Calculated properties

- monoclinic Pb3(CO3)2F2 (space group No. 8): r2SCAN+rVV10 volume per atom 13.4 Å³/atom
- CsCl-type KF: DFT-r2SCAN volume per atom 16.1 Å³/atom; vs measured: KF (Fm-3m): volume = 19.11 Å³/atom (diffraction)
- CuMn2F6 (space group Cmmm): r2SCAN+U volume per atom 14.7 Å³/atom
- tetragonal KCr4O8 (space group No. 87): r2SCAN+rVV10 volume per atom 10.6 Å³/atom
- orthorhombic Mg13TlPb5 (space group No. 47): DFT-r2SCAN volume per atom 25.8 Å³/atom
- MgGaSbTe (space group R3m): r2SCAN+rVV10 volume per atom 31.0 Å³/atom
- monoclinic Ca2BeF6 (space group No. 5): r2SCAN+rVV10 volume per atom 12.1 Å³/atom
- Y2Co15Cu2 (space group C2/m): DFT-r2SCAN volume per atom 12.7 Å³/atom
- CsAgC4Cl2 (space group P21/m): r2SCAN+rVV10 volume per atom 18.5 Å³/atom
- tetragonal Li2MnSe2 (space group No. 111): r2SCAN+rVV10 volume per atom 20.5 Å³/atom
- DyGa3Ge3 (space group R3): DFT-r2SCAN volume per atom 22.3 Å³/atom
- CsCaCo4As4 (space group P4/mmm): DFT-r2SCAN volume per atom 19.5 Å³/atom